DFT results

ordered Sn$_{0.5}$Ge$_{0.5}$Sb$_2$Se$_4$ (C2/m, No. 12), isolated sheet, layer count 1
functional: hybrid DFT (HSE06)
calculated E$_{gap}$: 0.8 eV

Al$_2$Cu intermetallic (C2/m, No. 12), (001) slab, 9.0 Å thick film
functional: DFT-PBE
calculated E$_{gap}$: 0.0 eV
measured: bulk Al2Cu (Al2Cu type, I4/mcm): band gap 0 eV (a metal, no gap)

ordered Ge$_{1.5}$SnSi$_{0.5}$N$_4$ (Pm, No. 6)
functional: DFT-PBE
calculated E$_{gap}$: 1.2 eV

Sb4S3Te3 (C2/m)
functional: hybrid DFT (HSE06)
remark: doubtful: the step to a band edge, which was taken from another method's bands, may not hold here
calculated E$_{gap}$: 0.0 eV

(010)-oriented Sb$_4$AsPS$_4$ surface (Cm, No. 8), 3.9 Å thick film
functional: DFT-PBEsol
calculated E$_{gap}$: 1.3 eV

HfSnO$_4$ (hafnium tin oxide) (P2$_1$/c, No. 14), (001) slab, 10.7 Å thick film
functional: DFT-PBEsol
calculated E$_{gap}$: 2.4 eV

SnCdSiGeO$_7$ (P1, No. 1)
functional: HSE03
calculated E$_{gap}$: 3.6 eV

wurtzite ZnS (P6$_3$mc, No. 186)
functional: PBE0@PBE
calculated E$_{gap}$: 4.2 eV
measured: band gap 3.91 eV (2H, 2 K, gap at Gamma)

(11$\bar{2}$0)-oriented BAlP$_2$ surface (R3m, No. 160), 5.3 Å thick film
functional: hybrid DFT (HSE06)
calculated E$_{gap}$: 1.1 eV

NbC (niobium carbide) (P$\bar{6}$m2, No. 187)
functional: DFT (r2SCAN)
calculated E$_{gap}$: 0.0 eV
measured: NbC (NaCl type, Fm-3m): band gap 0 eV (a metal, no gap)

NaLiS$_3$ (sodium lithium sulfide) (Cmc2$_1$, No. 36)
functional: PBE0
calculated E$_{gap}$: 2.8 eV

(101)-oriented ordered Ba$_{0.5}$Sr$_{0.5}$Cl$_2$ surface (P4/mmm, No. 123), 16.3 Å thick film
functional: DFT (r2SCAN)
calculated E$_{gap}$: 5.7 eV

wurtzite AlAs (P63mc)
functional: hybrid DFT (HSE06)
calculated E$_{gap}$: 2.4 eV
measured: AlAs (cubic, F-43m): band gap 2.16 eV (indirect)

Pt2Rh, (0001) film, about 14 Å thick ({111} on the underlying cubic axes)
functional: DFT-PBE
calculated E$_{gap}$: 0.0 eV

(0001)-oriented hexagonal BiNa$_3$ surface (P6$_3$/mmc, No. 194), 9.6 Å thick film
functional: hybrid DFT (HSE06)
calculated E$_{gap}$: 0.5 eV
measured: BiNa3 (P63/mmc): band gap 0.36 eV (film, 1 layer, 5 K, scanning tunnelling spectroscopy)

(110)-oriented α-Ge surface, 10.0-Å-thick slab passivated with hydrogen
functional: rSCAN
calculated E$_{gap}$: 1.0 eV

ZrNiAl intermetallic (P$\bar{6}$2m, No. 189), (10$\bar{1}$0) slab, 17.9 Å thick film
functional: DFT (r2SCAN)
calculated E$_{gap}$: 0.0 eV

(11$\bar{2}$0)-oriented ordered ZrPtGe$_{0.5}$Si$_{0.5}$ surface (R3m, No. 160), 6.5 Å thick film
functional: DFT-PBE
calculated E$_{gap}$: 0.0 eV

(11$\bar{2}$0)-oriented LiNbO3-type TaLiO$_3$ surface, 5.1 Å thick film
functional: DFT-PBEsol
calculated E$_{gap}$: 3.9 eV
measured: bulk TaLiO3 (R3c): band gap 4.7 eV

(11$\bar{2}$0)-oriented ordered KCl$_{0.5}$Br$_{0.5}$ surface (R$\bar{3}$m, No. 166), 9.0 Å thick film
functional: DFT (r2SCAN)
calculated E$_{gap}$: 4.8 eV

Sn$_2$TaS$_5$Se (Cm, No. 8), isolated sheet, 2L
functional: DFT-PBE
calculated E$_{gap}$: 0.0 eV

(11$\bar{2}$0)-oriented SnPbSTe surface (R3m, No. 160), 6.5 Å thick film
functional: DFT (LDA)
calculated E$_{gap}$: 0.3 eV

(100)-oriented ordered MgSn$_{0.5}$Si$_{0.5}$N$_2$ surface (I$\bar{4}$, No. 82), 11.8 Å thick film
functional: HSE06@PBE
calculated E$_{gap}$: 0.7 eV

(100)-oriented SnTiAs$_2$Te$_2$ surface (Imm2, No. 44), 5.5 Å thick film
functional: DFT-PBE
calculated E$_{gap}$: 0.0 eV